DFT results

When Cs5GdS4 (P-42m) is calculated with DFT (PBE), the maximum magnetic moment on an individual atom is 6.91 μ_B, the saturation magnetic polarisation Js is 0.15 T and the E(lowest non-FM order) − E(FM) is 0.0 meV per magnetic atom.
In the lab, CoF3 (R-3c) shows an ordered moment of 4.4 μB (for Co, 4.2 K). When cobaltic fluoride (Fd3̄m, no. 227) is calculated with r²SCAN+rVV10, the maximum magnetic moment on an individual atom is 3.04 μ_B, the saturation magnetic polarisation Js is 0.18 T and the E(lowest non-FM order) − E(FM) is -124 meV per magnetic atom.
We ran r²SCAN+U on CoMnPdF₆ (P312, no. 149) and found that its maximum magnetic moment on an individual atom is 4.21 μ_B, its saturation magnetic polarisation Js is 0.61 T and its E(lowest non-FM order) − E(FM) is -68 meV per magnetic atom.
We ran r²SCAN+rVV10 on Cs₃NiO₄ (Imm2, no. 44) and found that its maximum magnetic moment on an individual atom is 2.12 μ_B, its saturation magnetic polarisation Js is 0.00 T and its E(lowest non-FM order) − E(FM) is -6 meV per magnetic atom.
When Tc2MnAs (Fm-3m) is calculated with DFT (r2SCAN), the maximum magnetic moment on an individual atom is 2.95 μ_B, the saturation magnetic polarisation Js is 0.46 T, the absolute DOS spin polarization at EF is 52 % and the E(lowest non-FM order) − E(FM) is 8 meV per magnetic atom.
Experiment gives Ca2CuO3 (Immm) an ordered moment of 0.09 μB (quasi one-dimensional corner-sharing Cu-O chain structure, single crystal, for Cu, zero-field muon spin relaxation). We ran r²SCAN+rVV10 on Ca2CuO3 (Immm) and found that its maximum magnetic moment on an individual atom is 0.48 μ_B, its saturation magnetic polarisation Js is 0.00 T and its E(lowest non-FM order) − E(FM) is -85 meV per magnetic atom.
In experiments on NaNiF3 (Pnma), the ordered moment is 2.2 μB (perovskite, for Ni, neutron diffraction). In experiments on NaNiF3 (phase not stated), the saturation moment per atom is 0.0118 μB (in a saturating field, 77 K, weak ferromagnetic moment of canted antiferromagnet). When orthorhombic perovskite sodium nickel trifluoride is calculated with r²SCAN+rVV10, the maximum magnetic moment on an individual atom is 1.69 μ_B, the saturation magnetic polarisation Js is 0.00 T and the E(lowest non-FM order) − E(FM) is -64 meV per magnetic atom.
When MnPdBi (F4̄3m, no. 216) is calculated with DFT (r2SCAN), the maximum magnetic moment on an individual atom is 4.28 μ_B, the saturation magnetic polarisation Js is 0.78 T, the absolute DOS spin polarization at EF is 19 % and the E(lowest non-FM order) − E(FM) is 96 meV per magnetic atom.
We ran DFT (r2SCAN) on Ba₅Ge₂Bi (I4/mcm, no. 140) and found that its maximum magnetic moment on an individual atom is 0.05 μ_B, its saturation magnetic polarisation Js is 0.04 T, its absolute DOS spin polarization at EF is 58 % and its E(lowest non-FM order) − E(FM) is 35 meV per magnetic atom.
We ran DFT (r2SCAN) on UTi4C2N3 (R-3m) (remark: the magnetic order is undecided) and found that its maximum magnetic moment on an individual atom is 1.18 μ_B, its saturation magnetic polarisation Js is 0.00 T, its absolute DOS spin polarization at EF is 0.0 % and its E(lowest non-FM order) − E(FM) is -1 meV per magnetic atom.
When CmWO₃N (Cc, no. 9) is calculated with r²SCAN+rVV10, the maximum magnetic moment on an individual atom is 6.47 μ_B, the saturation magnetic polarisation Js is 0.00 T and the E(lowest non-FM order) − E(FM) is -7 meV per magnetic atom.
We ran r²SCAN+U on RbKMnF₆ (F4̄3m, no. 216) (remark: the magnetic order is undecided) and found that its maximum magnetic moment on an individual atom is 2.50 μ_B, its saturation magnetic polarisation Js is 0.24 T and its E(lowest non-FM order) − E(FM) is 0.0 meV per magnetic atom.
When KCrF3 (monoclinic perovskite (I112/m), C2/m) is measured, the ordered moment is 3.34 μB (for Cr, 10 K, neutron powder diffraction). When tetragonal perovskite potassium trifluorochromate(II) is calculated with DFT (r2SCAN), the maximum magnetic moment on an individual atom is 3.08 μ_B, the saturation magnetic polarisation Js is 0.00 T and the E(lowest non-FM order) − E(FM) is -6 meV per magnetic atom.
We ran DFT (PBE) on NaLa₂MnO₆ (P2₁/c, no. 14) and found that its maximum magnetic moment on an individual atom is 1.80 μ_B, its saturation magnetic polarisation Js is 0.18 T, its absolute DOS spin polarization at EF is 100 % and its E(lowest non-FM order) − E(FM) is 9 meV per magnetic atom.
When SrNi₁₂ (I4/mmm, no. 139) is calculated with DFT (r2SCAN), the maximum magnetic moment on an individual atom is 0.82 μ_B, the saturation magnetic polarisation Js is 0.58 T, the absolute DOS spin polarization at EF is 76 % and the E(lowest non-FM order) − E(FM) is 81 meV per magnetic atom.
We ran r²SCAN+U on vanadium(III) oxide hydroxide (Pc, no. 7) and found that its maximum magnetic moment on an individual atom is 1.50 μ_B, its saturation magnetic polarisation Js is 0.00 T and its E(lowest non-FM order) − E(FM) is -13 meV per magnetic atom.